First-principles data

compound	space group	case	functional	result	expt.
S4TaW	P-6m2	-	PBE+D3(BJ)	cell length a 3.227 Å; c lattice constant 12.03 Å; volumetric mass density 7.543 g/cm3; mean nearest-neighbour (NN) spacing 2.436 Å	-
NiPtSi2	Pmn21	-	PBEsol	cell length a 3.497 Å; cell length b 5.341 Å; c lattice constant 5.759 Å; volumetric mass density 9.570 g/cm3; mean nearest-neighbour (NN) spacing 2.345 Å; shortest center-to-vertex distance in the Ni coordination polyhedron 2.348 Å	-
WMoS2Te2	Cm	-	r²SCAN+D3(BJ)	cell length a 14.00 Å; cell length b 3.360 Å; c lattice constant 5.776 Å; volumetric mass density 7.472 g/cm3; mean nearest-neighbour (NN) spacing 2.502 Å; conventional unit-cell parameter β 101.5 °	-
C3Ge2Si5	I-4m2	-	PBEsol	cell length a 3.313 Å; c lattice constant 25.11 Å; volumetric mass density 3.877 g/cm3; mean nearest-neighbour (NN) spacing 2.014 Å; shortest center-to-vertex distance in the Ge coordination polyhedron 2.320 Å; distance from Ge to its farthest first-shell neighbor 2.323 Å	-
MgZn4O5	R-3m	-0.5% biaxial strain in the (0001) plane	r²SCAN	cell length a 2.999 Å; c lattice constant 37.01 Å; volumetric mass density 6.321 g/cm3; mean nearest-neighbour (NN) spacing 2.120 Å; shortest center-to-vertex distance in the Zn coordination polyhedron 2.131 Å; distance from Zn to its farthest first-shell neighbor 2.141 Å	-
Al2LaO6Y	R32	+1% biaxial strain in the (0001) plane	PBE	cell length a 5.416 Å; c lattice constant 12.94 Å; volumetric mass density 5.725 g/cm3; mean nearest-neighbour (NN) spacing 2.015 Å; shortest center-to-vertex distance in the Y coordination polyhedron 2.303 Å; distance from Y to its farthest first-shell neighbor 2.303 Å	-
Ge4SSeTe2	Pm	-	PBEsol	cell length a 4.152 Å; cell length b 4.003 Å; c lattice constant 11.45 Å; volumetric mass density 5.736 g/cm3; mean nearest-neighbour (NN) spacing 2.660 Å; conventional unit-cell parameter β 92.42 °	-
CoGeNiSi	Pmm2	-	PBEsol	cell length a 2.969 Å; cell length b 3.348 Å; c lattice constant 4.754 Å; volumetric mass density 7.674 g/cm3; mean nearest-neighbour (NN) spacing 2.351 Å; shortest center-to-vertex distance in the Ni coordination polyhedron 2.374 Å	-
CsCl-type ruthenium monosilicide	-	at 12 GPa	PBE	cell length a 2.898 Å; volumetric mass density 8.814 g/cm3; mean nearest-neighbour (NN) spacing 2.510 Å; shortest center-to-vertex distance in the Si coordination polyhedron 2.510 Å; distance from Si to its farthest first-shell neighbor 2.510 Å; volumetric strain -4.203 %	RuSi (CsCl type, Pm-3m) at ambient pressure: a = 2.909 Å; RuSi (β, B2, Pm-3m) at ambient pressure: density = 8.5 g/cm³
palladium monoselenide (PdSe)	P63/mmc	+2% uniaxial strain along [0001]	r²SCAN	cell length a 3.804 Å; c lattice constant 5.907 Å; volumetric mass density 8.319 g/cm3; mean nearest-neighbour (NN) spacing 2.646 Å; shortest center-to-vertex distance in the Pd coordination polyhedron 2.646 Å; distance from Pd to its farthest first-shell neighbor 2.954 Å	unstrained PdSe (P42/m): density = 7.8 g/cm³
Fe20Ge6Nd3	Fm-3m	-	PBE	cell length a 11.96 Å	-
C2Hf3	P63/mmc	at 6 GPa	r²SCAN	cell length a 3.231 Å; c lattice constant 16.07 Å; volumetric mass density 12.79 g/cm3; mean nearest-neighbour (NN) spacing 2.219 Å; shortest center-to-vertex distance in the Hf coordination polyhedron 2.195 Å; distance from Hf to its farthest first-shell neighbor 2.317 Å	-
zirconium(IV) selenide (ZrSe2)	P-3m1	-	PBE+D3(BJ)	cell length a 3.733 Å; c lattice constant 6.018 Å; volumetric mass density 5.696 g/cm3; mean nearest-neighbour (NN) spacing 2.682 Å; shortest center-to-vertex distance in the Zr coordination polyhedron 2.682 Å; distance from Zr to its farthest first-shell neighbor 2.682 Å	a = 3.771, c = 6.128 Å (1T trigonal, powder X-ray diffraction refinement), density = 5.47 g/cm³
TaNb3W4Mo4	Cm	-	PBE	cell length a 9.112 Å; cell length b 6.425 Å; c lattice constant 7.177 Å; volumetric mass density 13.16 g/cm3; mean nearest-neighbour (NN) spacing 2.740 Å; conventional unit-cell parameter β 108.5 °	-
S3Se2Zn5	R3m	-2% uniaxial strain along [1-100]	PBE	cell length a 3.880 Å; c lattice constant 48.44 Å; volumetric mass density 4.520 g/cm3; mean nearest-neighbour (NN) spacing 2.382 Å; shortest center-to-vertex distance in the Zn coordination polyhedron 2.351 Å; distance from Zn to its farthest first-shell neighbor 2.486 Å	-
N8Si5Sn	R-3m	-	PBEsol	cell length a 5.612 Å; c lattice constant 14.01 Å; volumetric mass density 4.838 g/cm3; mean nearest-neighbour (NN) spacing 1.841 Å	-
Li2NbO6Ta	Amm2	at 20 GPa	PBEsol	cell length a 5.746 Å; cell length b 6.192 Å; c lattice constant 6.328 Å; volumetric mass density 5.661 g/cm3; mean nearest-neighbour (NN) spacing 1.786 Å; shortest center-to-vertex distance in the Nb coordination polyhedron 1.733 Å	-
HfPtSSe3	-	free-standing 2D crystal	r²SCAN	cell length a 3.691 Å; cell length b 12.23 Å; mean nearest-neighbour (NN) spacing 2.515 Å; z_max − z_min of the atomic positions 3.418 Å	-
silicon(IV) oxide (SiO2)	Cc	-1.2% uniaxial strain along [010]	r²SCAN	cell length a 5.086 Å; cell length b 8.505 Å; c lattice constant 8.238 Å; volumetric mass density 2.242 g/cm3; mean nearest-neighbour (NN) spacing 1.607 Å; shortest center-to-vertex distance in the Si coordination polyhedron 1.602 Å	SiO2 (Cc): a = 18.49, b = 4.991 Å (single crystal, single-crystal X-ray diffraction, on the paper's own axes); unstrained SiO2 (low tridymite (monoclinic), Cc): density = 2.27 g/cm³ (293 K)
B2NP	C2/m	at 1 GPa	PBE+D3(BJ)	cell length a 13.96 Å; cell length b 2.817 Å; c lattice constant 5.027 Å; volumetric mass density 2.374 g/cm3; mean nearest-neighbour (NN) spacing 1.556 Å; shortest center-to-vertex distance in the N coordination polyhedron 1.452 Å	-
TiNiGeSi	Pm	+1% uniaxial strain along [100]	PBEsol	cell length a 6.003 Å; cell length b 2.881 Å; c lattice constant 6.470 Å; volumetric mass density 6.153 g/cm3; mean nearest-neighbour (NN) spacing 2.421 Å; shortest center-to-vertex distance in the Si coordination polyhedron 2.341 Å	-
bismuth scandium oxide (BiScO3)	R3c	-	PBEsol	cell length a 5.709 Å; c lattice constant 14.30 Å; volumetric mass density 7.453 g/cm3; mean nearest-neighbour (NN) spacing 2.105 Å	-
AlN	F-43m	+1% biaxial strain in the (111) plane	PBE	cell length a 4.431 Å; volumetric mass density 3.130 g/cm3; mean nearest-neighbour (NN) spacing 1.910 Å; shortest center-to-vertex distance in the N coordination polyhedron 1.910 Å; distance from N to its farthest first-shell neighbor 1.921 Å; out-of-plane strain normal to (111) -0.341 %	unstrained AlN (phase not stated): density = 3.26 g/cm³ (298 K, hexagonal); unstrained AlN (zincblende, F-43m): a = 4.37 Å
GeSn	Imm2	+1% uniaxial strain along [010]	r²SCAN	cell length a 4.321 Å; cell length b 4.378 Å; c lattice constant 18.39 Å; volumetric mass density 5.480 g/cm3; mean nearest-neighbour (NN) spacing 2.620 Å; shortest center-to-vertex distance in the Ge coordination polyhedron 2.546 Å	-
O4SiSn	P2	+2.4% biaxial strain in the (010) plane	PBEsol	cell length a 5.877 Å; cell length b 5.144 Å; c lattice constant 8.603 Å; volumetric mass density 4.079 g/cm3; mean nearest-neighbour (NN) spacing 1.721 Å; shortest center-to-vertex distance in the Si coordination polyhedron 1.625 Å	-
AuNiPdSn	P3m1	-2% biaxial strain in the (11-20) plane	PBEsol	cell length a 3.963 Å; c lattice constant 5.029 Å; volumetric mass density 11.39 g/cm3; mean nearest-neighbour (NN) spacing 2.493 Å; shortest center-to-vertex distance in the Au coordination polyhedron 2.486 Å; distance from Au to its farthest first-shell neighbor 2.834 Å	-
Ni16Si7Ti6 G-phase	-	-	PBE	cell length a 11.17 Å	a = 11.257 Å (powder X-ray diffraction)
kotoite-type B2Mg3O6	-	-1.5% biaxial strain in the (010) plane	PBEsol	cell length a 4.435 Å; cell length b 5.428 Å; c lattice constant 8.299 Å; volumetric mass density 3.167 g/cm3; mean nearest-neighbour (NN) spacing 1.564 Å; shortest center-to-vertex distance in the Mg coordination polyhedron 2.022 Å	B2Mg3O6 (Pnnm): a = 4.497, b = 5.398, c = 8.416 Å (diffraction, on the paper's own axes); unstrained B2Mg3O6 (kotoite, Pnnm): density = 3.1 g/cm³ (measured specific gravity)
Co8GeSi3	Imm2	at 4 GPa	PBEsol	cell length a 3.855 Å; cell length b 9.649 Å; c lattice constant 6.676 Å; volumetric mass density 8.403 g/cm3; mean nearest-neighbour (NN) spacing 2.277 Å; first-shell ⟨d⟩ at the Co site 2.476 Å	-
Fe2HgO8P2	Fddd	-	PBE+U	cell length a 7.060 Å; cell length b 11.63 Å; c lattice constant 16.34 Å	-
Fe7Co5Ni2	P2/m	-1% uniaxial strain along [001]	PBEsol	cell length a 6.169 Å; cell length b 2.806 Å; c lattice constant 8.995 Å; volumetric mass density 8.701 g/cm3; mean nearest-neighbour (NN) spacing 2.405 Å; shortest center-to-vertex distance in the Ni coordination polyhedron 2.391 Å	-
Cd2Mg2NiZn	F222	+2% uniaxial strain along [100]	r²SCAN	cell length a 5.457 Å; cell length b 8.586 Å; c lattice constant 18.36 Å; volumetric mass density 6.140 g/cm3; mean nearest-neighbour (NN) spacing 2.636 Å; shortest center-to-vertex distance in the Cd coordination polyhedron 2.692 Å	-